DFT results

At the r²SCAN level, Ta₂FePd₉ (P4/mmm) shows a states at the Fermi level per eV per atom of its element (Ta 5d) of 0.65, a states at the Fermi level per eV per atom of its element (Fe 3d) of 0.27 and a states at the Fermi level per eV per atom of its element (Pd 4d) of 0.073.
According to r²SCAN+rVV10, RbKRuCl₆ (P312) has a net magnetic moment of 0.00 μB per atom.
According to r²SCAN, YMgGa₂ (P4/mmm) has an electrons per atom (filled shells, Y 4d) of 2.5, a band centre from the Fermi level (filled shells, Y 4d) of -2.07 eV, an electrons per atom (filled shells, Ga 4s) of 1.2, a band centre from the Fermi level (filled shells, Ga 4s) of -6.13 eV, an electrons per atom (filled shells, Ga 4p) of 2.4 and a band centre from the Fermi level (filled shells, Ga 4p) of -2.37 eV.
According to r²SCAN+rVV10, Ag3Te2Se4 (C2/m) has a mean Bader charge (Ag) of 0.38 e, a mean Bader charge (Te) of 0.36 e and a mean Bader charge (Se) of -0.47 e.
At the r²SCAN level, La₅IrAg₂ (Pbam) shows an interband ε2 (3 eV) of 9.1 and an interband ε2 (5 eV) of 6.1.
According to r²SCAN+U, FeUO4 (Pca21) has a volume of 12.8 Å³ per atom. In the lab, FeUO4 (Pbcn) shows a volume of 12.42 Å³/atom (diffraction).
At the r²SCAN+rVV10 level, CsPbAcSe3 (P21/m) shows an energy above hull of 95 meV/atom, a cohesive energy of 4.17 eV/atom, a density of 5.63 g/cm³ and a formation energy with spin-orbit coupling of -1.508 eV/atom.
According to r²SCAN, Sc₄Ni₂Ga₅ (P2/m) has a theoretical band gap of 0.00 eV.
According to r²SCAN with spin–orbit coupling, TlGeI₃ (Pnma) has a valence spin splitting of 0.00 meV, a valence spin splitting coefficient α of 0.00 eV Å, a conduction spin splitting of 0.00 meV and a conduction spin splitting coefficient α of 0.00 eV Å.
According to r²SCAN, Ag₂Cr₂GeS₆ (C2/m) has a mean electron effective mass of 2.20 electron masses.
At the r²SCAN level, Y₅CuZn₄ (P4/mmm) shows a resistivity times mean free path along worst axis of 16.7 ×10⁻¹⁶ Ω m².
According to r²SCAN, BaRhSn (C2/m) has a nearest neighbours (Rh–Sn) of 2.63 Å and a nearest neighbours (Ba–Rh) of 2.96 Å.
According to r²SCAN+rVV10, gadolinium ditelluride (P4/nmm) has a sizes of spin moments (with spin-orbit coupling, Gd) of 7.02 μB.
At the r²SCAN level, ZrB12 (Fm-3m) shows a mean interband ε2 from 800 to 2500 nm of 7.9.
According to r²SCAN, NiIr₂ (C2/m) has a states at Fermi level with spin-orbit coupling of 1.24 per eV per atom and a cohesive energy with spin-orbit coupling of 5.73 eV/atom.
According to r²SCAN, LiP5 (Pna21) has an electron mass (along c) of 0.26 m_e, an electron mass (along b) of 0.64 m_e and an electron mass (along a) of 1.0 m_e.